## orthorhombic RbLiMo3O10 [Pnma]
DFT-r2SCAN results
volume: 14.9 Å^3/atom
experimental value: volume = 14.59 Å³/atom (296 K, diffraction)